Calculated properties

With SevenNet-0 (machine-learned potential), we obtain for InGaCu2O4 in P-3m1, no. 164 a V/N of 12.8 Å³/atom.

With SevenNet-l3i5 (machine-learned potential), we obtain for TaVO5 in P21/m a V/N of 13.4 Å³/atom. In experiments on TaVO5 (Pnma), the volume is 16.19 Å³/atom (diffraction).

Calculations on Fe2Pt3Pd3 in P4mm with DFT-PBE yield a V/N of 14.8 Å³/atom.

With CHGNet 0.3.0 (machine-learned potential), we obtain for GeSi2N4 in R3m, no. 160 (uniaxial [1-100] strain of -1.2%) a V/N of 9.0 Å³/atom.

With PBE+U, we obtain for TiZrBa2O6 in Fm-3m, no. 225 a V/N of 14.2 Å³/atom.

Calculations on SiGe in I-4m2 with DFT (LDA) yield a V/N of 16.4 Å³/atom.

Calculations on MgCaO2 in R-3m (+2% biaxial strain in the (11-20) plane) with rigid-ion Morse (force field) yield a V/N of 11.8 Å³/atom.

With DFT-PBEsol, we obtain for Nb2AlScO8 in C222, no. 21 a V/N of 12.2 Å³/atom.

Calculations on TiNbTaN3 in Amm2, no. 38 with DFT-r2SCAN yield a V/N of 10.5 Å³/atom.

Calculations on MoGeSi in I4mm, no. 107 with rVV10 yield a V/N of 14.8 Å³/atom.

Calculations on clinopyroxene MgGeO3 in C2/c, no. 15 (under 3 GPa) with DFT-PBE yield a V/N of 11.1 Å³/atom. In the lab, MgGeO3 (C2/c) at ambient pressure shows a volume of 10.88 Å³/atom (293 K, diffraction).

With DFT-PBEsol, we obtain for ordered InP0.6As0.4 in R3m, no. 160 (under biaxial strain of +1.2% in the (0001) plane) a V/N of 26.9 Å³/atom.

Calculations on Heusler Pd2LiGe with DFT-r2SCAN yield a V/N of 13.7 Å³/atom.

Calculations on B3 AlAs (under biaxial strain of +0.5% in the (001) plane) with CHGNet 0.3.0 (machine-learned potential) yield a V/N of 23.6 Å³/atom. As measured, unstrained AlAs (F-43m) has a volume of 22.67 Å³/atom (diffraction).

Calculations on NbTiHfN3 in P3m1, no. 156 with PET-OMAD-S (machine-learned potential) yield a V/N of 10.4 Å³/atom.

With DFT-PBEsol, we obtain for HfSi2O6 in C222, no. 21 (under biaxial strain of -1.6% in the (100) plane) a V/N of 16.7 Å³/atom.

Calculations on CrAuF4 in P21/m, no. 11 with PBE+U yield a V/N of 15.8 Å³/atom.

With DFT-PBEsol, we obtain for hcp Ru (under biaxial strain of +2.25% in the (0001) plane) a V/N of 13.7 Å³/atom. When unstrained Ru (P63/mmc) is measured, the volume is 13.57 Å³/atom (diffraction).

With PBE+D3(BJ), we obtain for Mg4H2O5 in P-3m1, no. 164 (uniaxial [1-100] strain of +1.5%) a V/N of 8.7 Å³/atom.

With rev-vdW-DF2, we obtain for Ni2OSBr2 in Pmm2, no. 25 (under 1.5 GPa) a V/N of 17.7 Å³/atom.

With PET-MAD-S 1.6 (machine-learned potential), we obtain for GaIn2AsSb2 in Pm, no. 6 a V/N of 30.7 Å³/atom.

With SevenNet-0+D3(BJ) (machine-learned potential), we obtain for ordered MoS0.5Se1.5 in P3m1, no. 156 (under biaxial strain of -0.75% in the (0001) plane) a V/N of 19.2 Å³/atom.

Calculations on In3GaAsSb3 in Cm (-1.5% uniaxial strain along [100]) with PET-OMat-S (machine-learned potential) yield a V/N of 32.7 Å³/atom.

With DFT-PBE, we obtain for Y2CuGa8 in P4/mmm (+0.5% uniaxial strain along [100]) a V/N of 19.0 Å³/atom.